According to LDA, tetragonal TlInTe2 (space group I4/mcm) has a volume of 30.9 Å³ per atom. Measurements on TlInTe2 (I4/mcm) find a volume of 32.28 Å³/atom (diffraction).